optB86b-vdW gives trigonal Cu2GaAlO4 [P-3m1, No. 164] (remark: doubtful: it includes the strain energy of another functional's geometry) a formation energy from the elements of -1.88 eV/atom.
PBEsol predicts that GaN (+3% isotropic strain within the (11-20) plane) (remark: without LO-TO splitting) has an ω_max(Γ) of 633 1/cm. In experiments on unstrained GaN (P63mc), the highest zone-centre phonon is 692 cm⁻¹ (300 K, inelastic x-ray scattering).